Calculated properties

The (100) surface of Li2LaGaS4 (I-42m) was studied in DFT (r2SCAN), where its surface energy equals 0.5 J/m2.
Within r²SCAN, Reuss's bound at 300 K, Cu$_{2}$HfMgO$_{4}$ (P2/m) is found to have a Reuss bulk modulus at 300 K by r2SCAN of 125.8 GPa.
BaO$_{5}$Pb$_{4}$ (P4/n) was studied in HSEsol, where its volume equals 21 Å³/atom.
In4S3 (Cmc21) (temperature: 300) was studied in DFT (r2SCAN), where its lattice thermal conductivity along c at 300 K by the Boltzmann equation in r2SCAN equals 0.46 W/(m K).
Within r²SCAN+U, Cu6AlTa7O22 (R-3) is found to have a net magnetic moment of 0.0 μB/atom.
Within DFT (r2SCAN), Be$_{2}$Te$_{3}$Zn (P6$_{3}$mc) is found to have a density of 5.24 g/cm³.
Lu$_{2}$S$_{4}$Zn (P6$_{3}$mc) was studied in DFT (r2SCAN), where its formation energy equals -1.9 eV/atom.
Within DFT (r2SCAN), the (111) surface of Mg5Ag2Sb4 (P-42m) is found to have a surface energy of 0.4 J/m2.
Within Boltzmann equation in PET-MAD, on a structure that the potential relaxed and DFT didn't, RbAgZnTe2 (Pnma) (temperature: 300) is found to have a share of the lattice thermal conductivity that is tunnelling between modes at 300 K by the Boltzmann equation in a learned potential of 25.10 %, a share of the heat-carrying phonons' scattering that is by four-phonon collisions at 300 K by the Boltzmann equation in a learned potential of 16.5 %, a free path beyond which half of the heat is carried at 300 K by the Boltzmann equation in a learned potential of 9.4 nm, a lattice thermal conductivity along a at 300 K by the Boltzmann equation in a learned potential of 0.39 W/(m K), a lattice thermal conductivity along b at 300 K by the Boltzmann equation in a learned potential of 0.60 W/(m K) and a lattice thermal conductivity along c at 300 K by the Boltzmann equation in a learned potential of 0.44 W/(m K).
Within DFT (r2SCAN), AlFe$_{5}$Si$_{4}$ (P4/mmm) is found to have a volume of 10 Å³/atom.
AgScTe$_{2}$ (P-3m1) was studied in r²SCAN+rVV10, at 300 K with vibrations, where its volume at 300 K with vibrations by r2SCAN equals 26.46 Å³ per atom.
Within DFT (r2SCAN), CP$_{3}$Ti$_{4}$ (P-3m1) is found to have a shear modulus of 115 GPa and a Young's modulus of 280 GPa.
O$_{2}$Si$_{9}$Y (P-3m1) was studied in DFT (r2SCAN), where its net magnetic moment equals 0.0 μB/atom.
Within r²SCAN, from the optical spectrum, CaNd$_{3}$Sc$_{4}$Te$_{8}$ (P-3m1) is found to have a plasma energy of the free electrons of 2.23 eV.
Within DFT (r2SCAN), Ca$_{3}$Te$_{4}$Y (P4/mmm) is found to have a volume of 31 Å³/atom.
Within DFT (r2SCAN), C-type O$_{3}$Sc$_{2}$ is found to have a density of 3.85 g/cm³, an energy above competing phases of -898 meV/atom and a cohesive energy of 7.17 eV/atom. Experiment gives it a density of 3.86 g/cm³ (cubic, 293 K) and a cohesive energy of 7.07 eV per atom (heats of formation).
Within r²SCANh, NO$_{3}$TaTi (P2$_{1}$) is found to have a static dielectric constant of 26.
MoSe$_{3}$TeW (Pmn2$_{1}$) was studied in r²SCAN+rVV10, where its net magnetic moment equals 0.0 μB/atom.
In3S4 (Fd-3m) was studied in G₀W₀@r²SCAN, where its narrowing of the bands at the Fermi level by G0W0 from r2SCAN equals -7 %, its occupied bandwidth by G0W0 from r2SCAN equals 2.04 eV and its quasiparticle weight Z at the Fermi level by G0W0 from r2SCAN equals 0.68.
Bi$_{3}$Ir$_{3}$TiZr$_{2}$ (I-4m2) was studied in DFT (r2SCAN), where its volume equals 22 Å³/atom.
Within DFT-PBEsol, Ag$_{4}$Mn$_{3}$O$_{8}$ (P4$_{1}$2$_{1}$2) (temperature: 300) is found to have a share of the heat-carrying phonons' scattering that is by four-phonon collisions at 300 K by the Boltzmann equation in PBEsol of 11.4 % and a free path beyond which half of the heat is carried at 300 K by the Boltzmann equation in PBEsol of 1.2 nm.
Within DFT (r2SCAN), a (10-10) slab of As$_{37}$B$_{39}$GeTe (P3) (remark: may be polar) is found to have a surface energy of 1.6 J/m2.
MoO$_{6}$Sr$_{2}$V (P4/mmm) was studied in DFT (r2SCAN), where its net magnetic moment equals 0.1 μB/atom.
Within hybrid DFT (HSE06), AgAuSiSe3 (Cc) is found to have a calculated band gap of 1.9 eV.
Within DFT (r2SCAN), a (10-14) slab of NiO$_{3}$Ti (R3c) (remark: may be polar) is found to have a surface energy of 2.0 J/m2.
Mg2HgTe3 (Fdd2) (temperature: 900, bands: hse06, carriers: holes, doping: 19) was studied in perturbation theory (r²SCAN), where its electronic permittivity, as AMSET was given it equals 6.6.
Mo$_{2}$S$_{4}$Se$_{2}$W (Cmcm) was studied in full matrix elements in PBEsol, on HSE06's bands, where its hole mobility from full matrix elements equals 530 cm²/(V s).
Within hybrid DFT (HSE06), ordered Hg$_{0.125}$Cd$_{0.875}$S$_{2}$ (R-3) is found to have a calculated band gap of 1.9 eV.
GeO$_{2}$ (C2/m) was studied in B3LYP, where its electronic permittivity equals 3.07, its lowest optical vibration at Γ equals 103 cm⁻¹ and its highest vibration at Γ, with the longitudinal shift equals 815 cm⁻¹. In the lab, GeO2 (P42/mnm) shows an electronic permittivity of 4.4 (along c).
ThTeSe2 (Pm) was studied in HSE06 with spin-orbit coupling where it matters, averaged at 300 K, over all directions, where its mean hole mass in HSE06 equals 1.52 mₑ.
Within DFT (r2SCAN), NbO$_{3}$Ra (Pm-3m) is found to have a formation energy of -3.0 eV/atom.
Rb2BaSnTe4 (P21/c) was studied in r²SCAN+rVV10, where its shear modulus equals 7 GPa and its Young's modulus equals 19 GPa.